compound & space group & system & functional & remark & result & observed \\
\hline
hexagonal hafnium diboride & - & +1.5% strain applied along the [11-20] axis & GGA-PBEsol & - & mean atomic volume 9.8 Å^3/atom & unstrained HfB2 (P6/mmm): volume 9.90 Å³/atom (diffraction) \\
RbHI2 & C2/c & on the lattice of CsHI2 & DD-r2SCANH & - & computed lowest direct bandgap 6.454 eV & - \\
8H-ZnS & P63mc & +1.6% biaxial strain in the (11-20) plane & HSE & - & computed lowest direct bandgap 3.210 eV & unstrained ZnS (8H, P63mc): band gap 3.83 eV \\
HfTi$_{3}$CN$_{3}$ & Pm-3m & - & r²SCAN & - & computed band gap 0.00 eV & - \\
ZnGa$_{3}$Ge$_{4}$ & Imm2 & - & HSE & doubtful: it includes the strain energy of another functional's geometry & formation energy from the elements 0.27 eV/atom & - \\
NaICl$_{2}$ & P6$_{3}$/mmc & - & optB88-vdW & - & computed band gap 0.92 eV & - \\
HfRhBi & F-43m & - & PBEsol+DMFT & - & max. long-lived d moment (PM state) 0.008 μB; maximum short-time (τ = 0) d-shell moment 1.156 μB & - \\
BaIrZn$_{3}$ & I4mm & - & r2SCAN-L & - & mean density of states in a window of roughly ±0.2 eV centred on E$_{F}$ 0.470 states/eV per atom & - \\
Cs2RbMg3H9 & R-3m & - & LC-ωPBE & - & computed lowest direct bandgap 9.683 eV & - \\
ordered Cd$_{0.2}$Hg$_{0.8}$Te & R3m & - & r2SCAN+D4 & - & formation energy from the elements -0.25 eV/atom & - \\
WMo$_{2}$Se$_{2}$Te$_{4}$ & P3m1 & biaxially strained by +2% in the (0001) plane, cell otherwise fixed & r2SCAN+rVV10 & without LO-TO splitting & maximum zone-center phonon frequency (no LO-TO splitting) 294 cm-1 & - \\
HfPb2 & P21/m & - & HSE & - & computed band gap 0.00 eV & - \\
B$_{4}$P$_{3}$Sb & P3m1 & -0.5% strain applied along the [1-100] axis & PET-OMat-S (machine-learned potential) & - & mean atomic volume 13.3 Å^3/atom & - \\
ordered Mg$_{0.25}$Cd$_{0.75}$S$_{0.5}$Te$_{0.5}$ & Fmm2 & - & LDA & - & computed band gap 0.71 eV & - \\
ordered CoPSe$_{0.25}$S$_{0.75}$ & R3 & biaxially strained by +2.4% in the (10-10) plane, cell otherwise fixed & DSH & - & computed band gap 2.11 eV & - \\
SrCuCl$_{4}$ & I4/mcm & - & GGA-PBEsol & not the ground state & magnetic moment per atom 0.16 μB/atom & - \\
LaZrNbO6 & P312 & - & LDA & - & formation energy from the elements -3.57 eV/atom & - \\
Tl2BaSn2Te4 & C2/m & -1.5% uniaxial strain along [010] & Hartree-Fock+SOC & - & computed lowest direct bandgap 4.434 eV & - \\
MgCd2ZnSO3 & Pm & +1.6% uniaxial strain along [010] & r2SCAN+rVV10 & - & mean atomic volume 15.6 Å^3/atom & - \\
InHCl & I4/mmm & - & r²SCAN & - & lowest optical phonon frequency at Γ (imaginary shown as negative) 26.09 cm-1 & - \\
ordered AgZnAl$_{0.5}$Ga$_{0.5}$S$_{3}$ & P1 & - & r2SCAN50 & - & computed lowest direct bandgap 4.980 eV & - \\
Nb3Mo & Immm & - & HSE & - & bulk modulus K 203 GPa & Nb0.75Mo0.25 (alloy, Im-3m): bulk modulus 188.8 GPa (298 K, ultrasonic pulse superposition) \\
Al5N2P3 & R3m & - & HISS & - & mean atomic volume 15.9 Å^3/atom & - \\
ScInCO & P63mc & - & MACE-MPA-0 (machine-learned potential) & without LO-TO splitting & maximum zone-center phonon frequency (no LO-TO splitting) 474 cm-1 & - \\
La$_{4}$Pd$_{3}$O$_{8}$ & I4/mmm & biaxially strained by +1.6% in the (001) plane, cell otherwise fixed & PBEsol+DMFT & - & max. long-lived d moment (PM state) 0.249 μB; maximum short-time (τ = 0) d-shell moment 0.944 μB; quasiparticle mass enhancement 1.900 & - \\
Sr3Al2As3P & C2 & +2.4% uniaxial strain along [100] & r2SCANh & - & computed band gap 1.98 eV & - \\
ordered Ga$_{0.5}$Al$_{0.5}$P & P3m1 & +1% strain applied along the [11-20] axis & PBEsol on HSE06 bands + SOC & doubtful & μ$_{p}$ (∥ stress, 300 K) 135.9 cm²/Vs & - \\
InAl3N4 & P3m1 & on the lattice of GaAl3N4 & evGW0@PBEsol & - & computed lowest direct bandgap 3.171 eV & - \\
ruthenium ditelluride & Pa-3 & - & LDA & - & mean density of states in a window of roughly ±0.4 eV centred on E$_{F}$ 0.612 states/eV per atom; G$_{Hill}$ 82.60 GPa; polycrystalline Young's modulus (Hill) 206.8 GPa; elastic stiffness constant C$_{11}$ 287.0 GPa; elastic stiffness constant C$_{12}$ 65.00 GPa; elastic stiffness constant C$_{44}$ 67.68 GPa & - \\
Y$_{2}$PdCuAl$_{4}$ & Amm2 & - & GGA-PBEsol & - & mean density of states in a window of roughly ±0.2 eV centred on E$_{F}$ 0.299 states/eV per atom; G$_{Hill}$ 59.77 GPa; polycrystalline Young's modulus (Hill) 148.9 GPa; ν$_{H}$ 0.246; polycrystalline longitudinal sound velocity 5.828 km/s; aggregate shear-wave velocity V$_{S}$ 3.383 km/s & - \\
W$_{2}$CoRu$_{5}$ & I4/mmm & - & PET-OMat-S (machine-learned potential) & - & formation energy from the elements -0.01 eV/atom & - \\
ordered AlAs$_{0.5}$Sb$_{0.5}$ & P3m1 & under 1 GPa pressure & AM05 & - & mean atomic volume 25.7 Å^3/atom & - \\